DFT results

At the DFT (PBEsol) level, PtNiAl₂ (Fm3̄m) shows a volume of 13.1 Å³ per atom. According to r2SCAN+D3(BJ), VW₃Se₈ (Pmm2) has a volume of 20.3 Å³ per atom. At the DFT (r2SCAN) level, TiOsFeAl (F4̄3m) (+3.6% biaxial strain in the (001) plane) (remark: doubtful) shows a volume of 13.9 Å³ per atom. At the DFT (PBEsol) level, BaNa₂SiS₃Se (P1) (remark: doubtful: it relaxed to a cell whose proportions differ from the given one's by over 8%) shows a volume of 24.2 Å³ per atom. At the DFT (r2SCAN) level, NaLiMoO₄ (I4̄) shows a volume of 15.9 Å³ per atom. At the DFT (r2SCAN) level, calcium pyrotantalate (Ca₂Ta₂O₇) (Fd3̄m) (+1.6% uniaxial strain along [111]) shows a volume of 13.1 Å³ per atom. Experiment gives unstrained Ca2Ta2O7 (Fd-3m) a volume of 12.67 Å³/atom (diffraction). According to MACE-MPA-0 (machine-learned potential), SrPdS₂O (Cmcm) has a volume of 19.6 Å³ per atom. At the DFT (PBEsol) level, chromium diarsenide (CrAs₂) (Cmc2₁) shows a volume of 15.0 Å³ per atom.